DFT results

crystal & symmetry & system & theory & remark & result & experiment \\
\hline
rocksalt calcium sulfide & - & - & PBEsol & - & average volume per atom 22.3 Å^3/atom & volume 23.03 Å³/atom (diffraction) \\
Ni₂Mn & - & (110)-oriented film, about 8 Å thick, with Li for the outermost Ni & PBEsol & - & work function 3.55 eV & - \\
TaHfC₂ & R-3m & Sc-for-Ta substitution, 25% Sc & PBE & - & electronic density of states near the Fermi level (within about 0.4 eV) 0.208 states/eV per atom & - \\
BiSb3Se2Te4 & Cm & - & PET-MAD-S 1.6+D3(BJ) (machine-learned potential) & - & K0 28 GPa & - \\
Ge₂Bi₂Te₅ & Cm & - & PET-OMat-S (machine-learned potential) & - & average volume per atom 34.2 Å^3/atom & - \\
MoV₂WO₁₀ & P-4 & - & PBE & - & total magnetic moment per atom 0.14 μB per atom & - \\
Ni₃Co₃P₄ & Pmm2 & - & PBEsol & - & computed Eg 0.00 eV & - \\
La2Y2Lu2O9 & P3m1 & - & r²SCAN & - & computed widest band gap in the vicinity of the Fermi level 4.047 eV; computed E_LUMO − E_HOMO 4.047 eV & - \\
AuGaAl & I-4m2 & under +4.5% of biaxial strain in the (001) plane & PBEsol & doubtful & c lattice constant 5.677 Å & - \\
dinickel silicide & P-62m & - & MACE-MPA-0 (machine-learned potential) & - & formation energy per atom -0.55 eV atom⁻¹ & Ni2Si (Pnma): formation enthalpy -139 kJ/mol \\
Zr2GaBi & Amm2 & (010) surface, 7.8 Å film & PBE & - & work function 3.90 eV & - \\
SnBiSbTe4 & R3m & sheet, 1 layer & PET-OMat-S (machine-learned potential) & doubtful: it includes the strain energy of another functional's geometry & formation energy per atom -0.21 eV atom⁻¹ & - \\
Bi₂Sr₂Cs₅Sb & I4mm & - & PET-OMat-S+D3(BJ) (machine-learned potential) & - & formation energy per atom -0.55 eV atom⁻¹ & - \\
anti-CdI2-type tantalum hemicarbide(10-10) surface & - & 10.7 Å film & PET-OMat-S (machine-learned potential) & - & surface formation energy 3.23 J m⁻² & - \\
PbMgO₂ & P4mm & - & HSE06@PBE & - & computed Eg 2.63 eV & - \\
ε-SnAg₃(100) surface & Pmmn & 7.2 Å film & LDA & - & work function 4.83 eV & - \\
NaCl-type barium oxide(110) surface & - & 11.7 Å film & PBEsol & - & ionisation energy 2.72 eV & BaO (Fm-3m): ionisation energy 5 eV (photoemission threshold) \\
Ge₂SeS & - & atomically thin sheet & SCAN & - & CBM depth below vacuum 3.26 eV & - \\
Ti₇WN₈ & P-3m1 & neutral vacant Ti site (site 1 of 3), 32-atom cell, from the pure elements & RPBE & doubtful: it includes the strain energy of another functional's geometry & E_form 2.52 eV & - \\
TiTaCN & R3m & Bi substituting for Ti, 1 in 13 & PET-OMAD-S (machine-learned potential) & - & ΔE_sub 8.44 eV & - \\
InZr₂C MAX phase & - & Ge-for-In substitution, 1 in 8 & PBEsol & - & electronic density of states near the Fermi level (within about 0.4 eV) 0.320 states/eV per atom & - \\
galena (lead sulfide) & Fm-3m & (110) slab, 4.3 Å film & PET-OMat-S (machine-learned potential) & - & surface formation energy 0.18 J m⁻² & - \\
r-BN & R3m & sheet, 2 layers & rev-vdW-DF2 & doubtful & CBM depth below vacuum 1.57 eV & BN (cubic, F-43m): electron affinity -0.3 eV \\
PbGeAs₂ & Cm & atomically thin sheet, 1 layer & MACE-MPA-0+D3(BJ) (machine-learned potential) & - & energy of cleavage 0.65 J m⁻² & - \\
HfY₂O₅(001) surface & Cmcm & 16.3 Å film & PBEsol & doubtful: it includes the strain energy of another functional's geometry & surface formation energy 1.37 J m⁻² & - \\
Mg3Sb2As2P2 & Cmm2 & Si substituting for As, 12.5% Si & r²SCAN & - & electronic density of states near the Fermi level (within about 0.4 eV) 0.259 states/eV per atom & - \\
MoWN₂ & Pmm2 & - & PBEsol & - & unit-cell edge length a 2.844 Å; b-axis length 2.849 Å; c lattice constant 9.858 Å; crystallographic density Dx 12.80 g/cm³; mean nearest-neighbour distance 2.163 Å; closest atom–atom distance 2.143 Å & - \\
MnFeCoGa & F-43m & neutral Fe-on-Ga antisite, 32-atom cell & PBEsol & doubtful & average displacement of first-nearest-neighbor atoms away from the defect site -0.061 Å; maximum atomic displacement in the host lattice 0.109 Å & - \\
BeO & P42/mnm & (110) surface, 8.2 Å film & PBEsol & doubtful: the cell's symmetry or starting geometry may have kept it from a lower structure & ionisation energy 5.09 eV & - \\
chalcopyrite zinc germanium phosphide(110) surface & - & 7.8 Å film & HSE06 & - & computed min. direct gap 1.797 eV & bulk ZnGeP2 (chalcopyrite, I-42d): smallest direct gap 2.37 eV (300 K, A transition, pseudodirect material) \\
Al₂NiTi(100) surface & I4/mmm & 4.3 Å film & LDA & - & work function 4.43 eV & - \\
ZnCdTe₂(11-20) surface & P3m1 & 8.8 Å film & PBE0@PBE & - & CBM depth below vacuum 3.04 eV & - \\